Simulation summary

crystal & space group & case & theory & mean atomic volume [Å³ per atom] & experimental value \\
\hline
CuAu-ordered AlGaN2 & - & under 8 GPa & LDA & 10.3 & - \\
Sc2GeO5 & Cmc2_1 & - & HSE06 & 12.1 & Sc2GeO5 (C2/c): volume 12.69 Å³/atom (diffraction) \\
SnHf2S3Se3 & P3m1 & -3% equibiaxial strain in (0001) & BEEF-vdW & 25.1 & - \\
YScO2 & R-3m & - & PBEsol+U & 15.3 & - \\
TaNb2Se6H3 & Cm & - & rVV10 & 17.4 & - \\
Al2Ru & Fddd & under 4 GPa & revTPSS & 13.5 & - \\
TiSi3O8 & Pmmm & - & LDA & 8.4 & - \\
zinc blende SiGe & F-43m & under 6 GPa & PBEsol & 19.9 & - \\
RuSrTeO6 & P312 & under 5 GPa & r²SCAN & 13.5 & - \\
Ir2CaBaGe6 & Amm2 & under 9 GPa & PBEsol & 18.5 & - \\
Mo6B3C & Amm2 & - & r²SCAN & 11.2 & - \\
CuNi4Ti & F-43m & - & LDA & 11.1 & - \\
CsRb3Te2 & P-4m2 & - & PET-OMat-S (machine-learned potential) & 55.1 & - \\
Ti3N2O3 & Cmcm & - & MACE-MPA-0 (machine-learned potential) & 11.8 & - \\
ruthenium tetroxide & I-42m & - & HSE06+D3 & 16.7 & - \\
Rh3Ru & P4/mmm & - & PBEsol & 13.5 & - \\
MoNb & Cmmm & - & PBEsol & 16.3 & - \\
InCuSTe & I2_12_12_1 & - & r²SCAN & 25.5 & - \\
In4Se3S & Pm & - & SevenNet-0+D3(BJ) (machine-learned potential) & 29.0 & - \\
Pb7S5SeTe & R3m & - & MACE-MPA-0 (machine-learned potential) & 28.8 & - \\
Pb2HgSnTe4 & P4mm & - & LDA & 30.3 & - \\
TlLi2Sb & Fm-3m & - & r²SCAN & 21.8 & - \\
Ga3InTe3S & P3m1 & under 2 GPa & r²SCAN+D3(BJ) & 27.7 & - \\
HfAu2 & I4/mmm & - & PBEsol & 18.0 & - \\